Simulation summary

SiGe in #187, 3 GPa; PET-OMat-S (machine-learned potential); volume: 21.1 Å³/atom
MgCdHg4Te6 in #156; HSE06; volume: 35.1 Å³/atom
InAl2PSb2 in #8; PBEsol; volume: 27.8 Å³/atom
RhNiSb in #129; r2SCAN; volume: 15.3 Å³/atom
B2NAs in #31; PBEsol; volume: 9.5 Å³/atom
Sc6TaNbO2 in #225; r²SCAN+rVV10; volume: 17.1 Å³/atom
NiSi2P3 in Imm2, +1% uniaxial strain along [100]; r2SCAN; volume: 17.2 Å³/atom
AgInS2 (AIS) in #160; PBEsol; volume: 24.1 Å³/atom [lab value: AgInS2 (R-3m): volume = 19.76 Å³/atom (diffraction)]
AgAlSnS4 in #82, +0.8% (001) biaxial strain; r2SCAN; volume: 24.3 Å³/atom
CdZn3SeTe3 in #160, 2 GPa; r²SCAN+D3(BJ); volume: 27.2 Å³/atom
GaAlBP3 in #156, 8 GPa; r2SCAN; volume: 16.3 Å³/atom
Hf3TiPd2 in #99; r2SCAN; volume: 18.5 Å³/atom
BaAu2GaGe in #119, -1.5% (110) biaxial strain; HSE06; volume: 23.1 Å³/atom
Ge3ScGaTe6 in #160; r²SCAN+rVV10; volume: 27.9 Å³/atom
L12 TiPd3, -3% [111] uniaxial strain; PBEsol; volume: 14.3 Å³/atom [lab value: unstrained TiPd3 (Pm-3m): volume = 13.94 Å³/atom (diffraction)]
Sn2GePb5 in #160; r²SCAN+SOC; volume: 37.8 Å³/atom